DFT results

Within PBEsol, C15 KBi2 is found to have a compression modulus of 33 GPa.
Within PBEsol, Mo (space group Im-3m) is found to have a compression modulus of 277 GPa. When it is measured, the bulk modulus is 261 GPa (293 K).
beta-LiPb (space group #221) was studied in r2SCAN, where its compression modulus equals 35 GPa.
MgSiAs2O8 (space group Amm2) was studied in MACE-MPA-0+D3(BJ) (machine-learned potential), where its compression modulus equals 70 GPa.
Within PBE+D3(BJ), gamma-GaSe (space group R3m) is found to have a compression modulus of 31 GPa. When GaSe (P-6m2) is measured, the bulk modulus is 35.5 GPa (synchrotron X-ray diffraction in a diamond anvil cell).
Within MACE-MPA-0 (machine-learned potential), InGa3Al2P6 (space group P3m1) is found to have a compression modulus of 82 GPa.
Within MACE-MPA-0 (machine-learned potential), ErCo4Si (space group #187) is found to have a compression modulus of 159 GPa.
AlIn2GaO6 (space group #146) was studied in PBE, where its compression modulus equals 176 GPa.
Within LDA, Mn6ZnGeC2 (space group #123) is found to have a compression modulus of 253 GPa.
ordered Ta0.2Nb0.8C (space group #12) was studied in MACE-MPA-0 (machine-learned potential), where its compression modulus equals 343 GPa.
Within MACE-MPA-0 (machine-learned potential), Co4HfZrSi4 (space group C2/m) is found to have a compression modulus of 189 GPa.
Within PET-OMat-S (machine-learned potential), AgCuAl (space group P3m1) is found to have a compression modulus of 108 GPa.
ScAs (space group #225) (using the ScP cell parameters) was studied in PBE, where its compression modulus equals 123 GPa.
Within rigid-ion Morse (force field), SrAl2SnO6 (space group #123) is found to have a compression modulus of 196 GPa.
CaPb3 (space group #221) was studied in PBEsol, where its compression modulus equals 44 GPa.
Within PET-OMat-S (machine-learned potential), ErYInCd (space group F-43m) is found to have a compression modulus of 57 GPa.
ordered Mg0.75Zn0.25O (space group #123) was studied in rigid-ion Morse (force field), where its compression modulus equals 173 GPa.
GeHf2C2Sn (space group #156) was studied in PET-MAD-S 1.6 (machine-learned potential), where its compression modulus equals 113 GPa.
Within Stillinger-Weber (force field), ordered ZnTe0.75S0.25 (space group #8) is found to have a compression modulus of 77 GPa.
rock-salt LiF was studied in LDA, where its compression modulus equals 87 GPa. In the lab, it shows a bulk modulus of 70 GPa (rocksalt, adiabatic).
Sn3Si2C (space group #119) was studied in PBE, where its compression modulus equals 66 GPa.
Within PBE+D3(BJ), ordered WS1.5Se0.5 (space group #156) is found to have a compression modulus of 64 GPa.
MgBr2 (space group #166) was studied in revPBE+D3, where its compression modulus equals 28 GPa.
Within PBEsol, Ga3PAs2 (space group #156) is found to have a compression modulus of 74 GPa.
Within SevenNet-0 (machine-learned potential), Hf3Co3GeSi2 (space group P-62m) is found to have a compression modulus of 167 GPa.
Ba2InVO6 (space group #123) was studied in PET-OMAD-S (machine-learned potential), where its compression modulus equals 139 GPa.
NbP (space group #109) was studied in PBEsol, where its compression modulus equals 204 GPa. When it is measured, the bulk modulus is 207 GPa (synchrotron XRD in a diamond anvil cell).
In4Ga3ScN8 (space group #6) was studied in GFN1-xTB (tight binding), where its compression modulus equals 87 GPa.
Within PBEsol, Sn3N4 (space group P31c) is found to have a compression modulus of 118 GPa. Experimentally, Sn3N4 (γ, spinel, Fd-3m) has a bulk modulus of 149 GPa (equation of state).
Within PET-OMAD-S (machine-learned potential), L12 Pt3Pb is found to have a compression modulus of 186 GPa.
Te8Se (space group C2) was studied in PBEsol, where its compression modulus equals 35 GPa.
Within PET-OMat-S (machine-learned potential), Cr3Si (space group #225) is found to have a compression modulus of 159 GPa.